| Formula | Space group | System | measured | Method | Remark | Result |
|---|---|---|---|---|---|---|
| Ca2N | - | (11-20) film, about 9 Å thick | - | DFT (PBEsol) | - | electron work function 2.4 eV |
| (11-20)-oriented α-germanium telluride surface | - | 10.4 Å film | - | DFT (PBE) | doubtful: it includes the strain energy of another functional's geometry | specific surface energy 0.3 J/m^2 |
| chalcopyrite copper indium diselenide | I-42d, #122 | - | formation enthalpy -200 kJ/mol, or -0.52 eV/atom | MACE-MPA-0 (machine-learned potential) | - | E_f -0.4 eV per atom |
| LiH2OBr | Cmcm, #63 | neutral Va_Li center (2-fold site), 40-atom cell | - | DFT (PBEsol) | doubtful: the moment doesn't fit the electron count, so bands are partly filled on this k-mesh | total spin moment per cell 0.873 μB; maximum local spin moment 0.093 μB |
| (100)-oriented monoclinic AlGaO3 surface | C2/m, #12 | 20.9 Å film | - | revPBE | - | ionization energy 6.8 eV |
| Mn4Pt5Ni7 | Cmm2, #35 | - | - | r2SCAN meta-GGA | doubtful | magnetization M 1.4 Bohr magnetons per atom |
| SiGe | P1, #1 | - | Si0.5Ge0.5 (alloy, amorphous): optical gap 1.45 eV (film, hydrogenated a-Si,Ge:H, about 50 at.% Ge, glow discharge, Tauc plot) | AM05 | - | calculated largest eigenvalue gap in the neighborhood of the Fermi level 0.567 eV; calculated highest occupied to lowest unoccupied eigenvalue gap 0.567 eV |
| In3GaP4 | P-43m, #215 | Zn_Ga center, 1 in 4 | - | DFT (PBEsol) | doubtful | substitutional energy 0.8 eV |
| low cristobalite (silica) | - | - | volume 14.27 Å³/atom (296 K, diffraction) | Vashishta (force field) | - | V/N 14 Å3/atom |
| (100)-oriented rutile titanium dioxide surface | P42/mnm, #136 | 11.5 Å film | bulk TiO2 (rutile, P42/mnm): band gap 3.03 eV | DFT (PBE) | - | calculated VBM–CBM gap 2.0 eV |
| (11-20)-oriented MgS2 surface | R-3m, #166 | 3.9 Å film | - | r2SCAN meta-GGA | doubtful: it includes the strain energy of another functional's geometry | specific surface energy 0.5 J/m^2 |
| Na2GaAlO4 | C2/m | neutral O vacancy (next to 2 Al and 1 Ga), 32-atom cell | - | DFT (PBEsol) | - | average outward displacement of the defect's nearest neighbors -0.030 Å; maximum change in position of a host atom 0.327 Å |
| orthorhombic silver aluminate | - | - | volume 12.73 Å³/atom (diffraction) | DFT (PBEsol) | - | V/N 13 Å3/atom |
| CSi2 | P-3m1, #164 | As_C center, 1 in 8 | - | DFT (PBE) | - | density of states within about 0.4 eV of the Fermi energy 0.223 states/eV per atom |
| ZrWTe8 | P422, #89 | - | - | PET-OMat-S (machine-learned potential) | - | minimum optical phonon frequency ω_min at the Γ point (imaginary modes negative) 64.14 cm⁻¹ |
| 1T-nickel ditelluride | - | - | a = 3.869, c = 5.308 Å (melonite, cadmium iodide type) | DFT (PBE) | - | cell parameter a 3.889 Å; c 5.305 Å |
| Ta2WSi6 | C222 | (001) surface, 13.1 Å film | - | DFT (PBE) | - | density of states within about 0.2 eV of the Fermi energy 0.583 states/eV per atom |
| Janus PtSSe | - | 2D sheet, 3 layers | - | PBE+D3(BJ) | doubtful | density of states within about 0.2 eV of the Fermi energy 0.161 states/eV per atom |
| Cd4HgZnSe3Te3 | Cm, #8 | - | - | AM05 | doubtful: the gap is so narrow that the bands may be inverted | directionally averaged hole effective mass (harmonic mean) 0.108 m_0 |
| CaMoO4 | I41/amd | - | - | TPSS | - | electron effective mass 1.27 m_0 |
| Cs2PbGeI6 | P4/m, #83 | - | - | revPBE+D3(BJ) | doubtful: the cell and its end members may not have kept one structure | mixing enthalpy with respect to P4/mbm CsPbI3 and P4/mbm CsGeI3 8.919 meV per atom |
| In2Ga14As15Se | P1, #1 | - | - | DFT (PBE) | - | calculated highest occupied to lowest unoccupied eigenvalue gap 0.000 eV |
| (11-20)-oriented NiAg surface | P-6m2, #187 | 5.4 Å film | - | DFT-LDA | doubtful | magnetization M 0.2 Bohr magnetons per atom |
| MgNiH3 | Pm-3m | - | - | DFT (PBEsol) | - | density of states within about 0.4 eV of the Fermi energy 0.123 states/eV per atom |